We ran PBEsol+SOC on RbErS2 in R-3m (at 2 GPa) and found that its maximum local spin moment is 2.621 Bohr magnetons and its maximum absolute m_orb over all atomic sites is 4.060 Bohr magnetons.
We ran GGA-PBEsol on CrLiCs₂H₆ in P3̄m1 (FM spin arrangement) and found that its maximum local spin moment is 2.856 Bohr magnetons.
We ran HSE on K2MnFeC6N6 in Fm-3m and found that its maximum local spin moment is 4.556 Bohr magnetons.
When Fe₂Gd₂O₃Se₂ in I4/mmm is calculated with HSE, the maximum local spin moment is 6.869 Bohr magnetons.
We ran LDA on MnTiO₃ in R3c (biaxially strained by -1.6% in the (0001) plane) and found that its maximum local spin moment is 4.502 Bohr magnetons. In the lab, unstrained MnTiO3 (R3c) shows an ordered moment of 3.9 μB (for Mn, at 2 K, by neutron diffraction).
We ran vdW-DF2 on AuNi2IO6 in R3 (remark: doubtful: the cells may be in different spin or electronic states, so their differences needn't come from the stated change) and found that its maximum local spin moment is 1.320 Bohr magnetons.
We ran r²SCAN on MnCaSb₂ in P4/nmm (biaxially strained by -1.5% in the (001) plane) and found that its maximum local spin moment is 4.054 Bohr magnetons, its E_strained − E_unstrained is 4.459 meV/atom and its mean in-plane stress σ∥ (positive = tensile) is -1.868 GPa.
We ran LDA+U on Pb₂FeTaO₆ (lead iron tantalate) in P4/mmm (remark: not the ground state) and found that its maximum local spin moment is 4.198 Bohr magnetons. Experiment gives Pb2FeTaO6 (alloy, R3m) an ordered moment of 3.08 μB (for Fe, 10 K, neutron powder diffraction).
When MnBaAs₂ in I4/mmm (at 1.5 GPa) is calculated with GGA-PBEsol, the maximum local spin moment is 3.041 Bohr magnetons.
We ran HSE on HfCrF₆ in I4/mmm (at 3 GPa) and found that its maximum local spin moment is 3.095 Bohr magnetons.
We ran HSE on Na2LiTiCl6 in P-3m1 and found that its maximum local spin moment is 0.864 Bohr magnetons.
We ran PBEsol+SOC on NdPd2Sn2 in I4/mmm (-1% uniaxial strain along [100]) and found that its maximum local spin moment is 3.130 Bohr magnetons and its maximum absolute m_orb over all atomic sites is 2.743 Bohr magnetons.
We ran PBE+U on Ca2NiAsO6 in I4/m and found that its maximum local spin moment is 1.730 Bohr magnetons.
When GaVF₃ in Pm3̄m is calculated with MS1, the maximum local spin moment is 2.661 Bohr magnetons.
We ran r2SCAN+D3(BJ) on TiMoZrHfO₈ in P222 (+0.8% axial strain in the [010] direction) and found that its maximum local spin moment is 1.191 Bohr magnetons, its E_strained − E_unstrained is 0.634 meV/atom and its uniaxial tensile stress (negative in compression) is 2.334 GPa.
We ran r²SCAN on NaFeSb2O6 in R3 (on the lattice of NaFeBi2O6) and found that its maximum local spin moment is 4.088 Bohr magnetons.
We ran HSE on VGaMn₃Se₈ in R3m (biaxially strained by +0.5% in the (0001) plane) (remark: doubtful) and found that its maximum local spin moment is 3.516 Bohr magnetons.
When Ni₇W in Fm3̄m (+2.4% axial strain in the [111] direction) is calculated with GGA-PBEsol (remark: doubtful), the maximum local spin moment is 0.290 Bohr magnetons.
When Ru₂TaZrBa₄O₁₂ in R3̄m (biaxially strained by +1% in the (0001) plane) is calculated with GGA-PBEsol, the maximum local spin moment is 0.875 Bohr magnetons, the E_strained − E_unstrained is 1.889 meV/atom and the mean in-plane stress σ∥ (positive = tensile) is 2.147 GPa.
When Cr3NbZr2N6 in P3m1 is calculated with HSE, the maximum local spin moment is 2.723 Bohr magnetons.
We ran HISS on CrMn₂GeS₆ in R3 and found that its maximum local spin moment is 4.308 Bohr magnetons.
We ran r²SCAN on NpNi2 in R-3m (+1.5% uniaxial strain along [0001], other dimensions held) (remark: doubtful: the result may have an error that comes from the set-up or the analysis) and found that its maximum local spin moment is 3.349 Bohr magnetons.
We ran TASK on CoTeMoO₆ in P2₁2₁2 (remark: not the ground state) and found that its maximum local spin moment is 2.754 Bohr magnetons. As measured, it has an ordered moment of 3.444 μB (single crystal, for Co, 5 K, single-crystal neutron diffraction).
We ran HSE on MgMnMo2O8 in P2 (+1% biaxial strain in the (010) plane) and found that its maximum local spin moment is 4.549 Bohr magnetons, its E_strained − E_unstrained is 1.597 meV/atom and its mean in-plane stress σ∥ (positive = tensile) is 2.547 GPa.
We ran r2SCAN-L on Al₂CoSO₈ in Cmmm and found that its maximum local spin moment is 0.669 Bohr magnetons.
We ran r2SCAN+rVV10 on Sc2MnTeO8 in Cmmm (spins ferromagnetic) and found that its maximum local spin moment is 2.865 Bohr magnetons and its median photon energy hν for optical transitions is 6.435 eV.
We ran HSE on CoMnVS4 in Cm (spins up-up-down) and found that its maximum local spin moment is 2.761 Bohr magnetons.
When VMo₃Se₈ in P6̄m2 is calculated with r2SCAN+rVV10, the maximum local spin moment is 1.099 Bohr magnetons.
We ran HSE on Mn₄MgSe₂Te₃ in I4̄m2 (FM spin arrangement) and found that its maximum local spin moment is 4.550 Bohr magnetons.
We ran rev-vdW-DF2 on CuZrF₆ (copper(II) hexafluorozirconate) in I4/m and found that its maximum local spin moment is 0.775 Bohr magnetons and its energy difference ΔE with respect to the P3̄ phase is -71.86 meV/atom.
We ran GGA-PBEsol on RbCrSe2O8 in P-3 (spins parallel) and found that its maximum local spin moment is 2.709 Bohr magnetons.
We ran LDA on Ca2IrAlO6 in C2/m and found that its maximum local spin moment is 0.000 Bohr magnetons.